Formula	Space group	Case	expt.	Functional	Result
MgHg2O2	R-3m	-	-	HSE	theoretical band gap Eg 1.1 eV
Nb24KC12O8	P-3m1	-	-	r²SCAN	formation enthalpy -1.2 eV per atom
PbTiO3	Fd-3m	-	PbTiO3 (P4mm): Young's modulus = 81 GPa (298 K)	r2SCAN+U	shear elastic modulus 60 GPa; elastic modulus (E) 158 GPa
B2 nickel monoaluminide	Pm-3m	-	-	r²SCAN	root-mean-square band velocity at EF 7.83 10⁵ m/s; ħω_p,a 7.34 eV; plasma frequency ωp along b 7.34 eV; plasma energy along the c direction 7.34 eV
LiMg6InS8	Fm-3m	-	-	r²SCAN	volume per atom 18 Å3/atom
Hg2CaO2	Cmc21	-	-	HSE	theoretical smallest valence-to-conduction band separation at the same k-point 2.66 eV
HfBiLaO6	P312	-	-	r²SCAN	volume per atom 15 Å3/atom
Co3Mn2Ge	P-3m1	-	-	r²SCAN	mass per unit volume 8.66 g/cm^3; energy above the convex hull of competing phases 19 meV atom⁻¹; cohesive energy 4.31 eV per atom; density of states at the Fermi level 0.45 per eV per atom
SnGe3(001) slab	P-4m2	-	-	r²SCAN	surface energy σ 0.9 J/m^2
Bi3LuO6	P21/m	-	-	r2SCAN+U	shear elastic modulus 16 GPa; elastic modulus (E) 42 GPa
PbMn4O9	C2/m	-	-	r2SCAN+U+rVV10	shear elastic modulus 34 GPa; elastic modulus (E) 86 GPa
Nb36O37(001) slab	Cmmm	-	-	r²SCAN	surface energy σ 2.0 J/m^2
Hf2Au3KO6	C2/m	-	-	r²SCAN	mass per unit volume 9.57 g/cm^3; cohesive energy 5.49 eV per atom
FeTiN2	R-3m	-	-	r²SCAN	net magnetization 0.0 μB/atom
AlCa27Sr13NaP28	P3	spin-unpolarized	-	LAK	mass per unit volume 2.60 g/cm^3
Zr8C2N	C2/m	(111) surface	-	r2SCAN+rVV10	surface energy σ 2.1 J/m^2
WTaBC	Cmcm	-	-	GGA-PBEsol	mass per unit volume 15.16 g/cm^3; energy above the convex hull of competing phases -24 meV atom⁻¹; density of states at the Fermi level 0.25 per eV per atom
AlGaAc2O6	P21/m	-	-	r²SCAN	volume per atom 14 Å3/atom
nickel orthosilicate olivine	-	-	shear modulus = 80.7 GPa (olivine, single crystal, 298 K, Hill average of single-crystal constants, Brillouin scattering)	r2SCAN+U	shear elastic modulus 81 GPa; elastic modulus (E) 208 GPa
PbZn4SnO4	P1	-	-	r2SCAN+rVV10	net magnetization 0.0 μB/atom
InScLi2O4	I-4m2	-	-	r²SCAN	shear elastic modulus 68 GPa; elastic modulus (E) 170 GPa
wurtzite-stannite CdCu2SiS4	-	-	band gap = 2.45 eV (orthorhombic)	HSE	theoretical smallest valence-to-conduction band separation at the same k-point 2.38 eV
Bi4Ta26NaCs	P4mm	-	-	r2SCAN+rVV10	volume per atom 20 Å3/atom
Gd4La2O9	C2/m	pH: 7	-	a Pourbaix diagram (r2SCAN, with tabulated energies of ions and oxides)	energy above the Pourbaix hull at pH = 7 and E = 1.76 V 0.35 eV per atom; mole fraction of constituent elements other than O and H leached or evolved as gas at 1.76 V, pH 7 100 %; volume ratio of oxygen-containing solid products to the parent phase at pH 7 and 1.76 V 0.0
Sb3O4F7	P21/m	-	-	the study of doping limits (r2SCAN+rVV10, against HSE06's band edges)	p-type doping limit relative to the valence band maximum 2.01 eV
Sn7PbSr8K8HCl38F	P1	neutral tin vacancy defect, at the Sn-rich extreme	-	r2SCAN+rVV10	formation enthalpy 0.0 eV
ThCu2RaS4	Cm	-	-	HSE	theoretical band gap Eg 2.3 eV
Ba4Sb2Te(321) slab	I-42d	-	-	r2SCAN+rVV10	surface energy σ 0.6 J/m^2
TaScC2	P63/mmc	-	-	r²SCAN	volume per atom 12 Å3/atom
Hf18C12Te5	P-31m	-	-	r²SCAN	shear elastic modulus 96 GPa; elastic modulus (E) 239 GPa
Ba3AgCdS3F3	Pmm2	-	-	r²SCAN	mass per unit volume 5.22 g/cm^3; energy above the convex hull of competing phases 38 meV atom⁻¹; cohesive energy 4.48 eV per atom
CaAl2ON2	Cmc21	(010) surface	-	r²SCAN	surface energy σ 1.9 J/m^2